First-principles data

* 2H-gallium antimonide: r2SCAN+D3(BJ) calculated minimum vertical band gap 0.453 eV [measured: GaSb (P63mc): band gap 0.84 eV (nanostructure, monochromated valence EELS onset)]
* rutile hafnia: LDA Hill-averaged shear modulus G$_{H}$ 109.0 GPa, Young's modulus (Voigt–Reuss–Hill average) 284.6 GPa, second-order elastic constant C$_{11}$ 298.0 GPa, second-order elastic constant C$_{12}$ 217.7 GPa, second-order elastic constant C$_{13}$ 168.9 GPa [measured: HfO2 (P21/c): shear modulus 109.2 GPa (powder, sonic resonance at room temperature); HfO2 (monoclinic, P21/c): Young's modulus 240 GPa (298 K)]
* TiNb$_{2}$CN$_{2}$ (space group P3m1, No. 156), +2.4% uniaxial strain parallel to [11$\bar{2}$0]: r²SCAN lattice constant a 3.095 Å, length of lattice vector c 7.595 Å, ρ$_{calc}$ 7.120 g cm⁻³, mean distance to the closest neighbouring atom 2.173 Å, shortest Nb nearest-neighbour distance 2.189 Å, maximum first-shell Nb–neighbour separation r$_{max}$ 2.240 Å
* AlWMo$_{2}$ (space group P2/m, No. 10), under biaxial strain of +0.8% in the (100) plane: SCAN average DOS within approximately ±0.2 eV of the Fermi level 0.629 states/eV per atom, average Fermi velocity 4.429 10⁵ m/s